Benchmark for rutile-like MnC4N6

### Volume
| source | value | notes |
|---|---|---|
| r2SCAN meta-GGA | 15.47 Å³/atom | calculated |
| measured | 15.27 Å³/atom | 123 K, diffraction |
| measured | 15.41 Å³/atom | diffraction |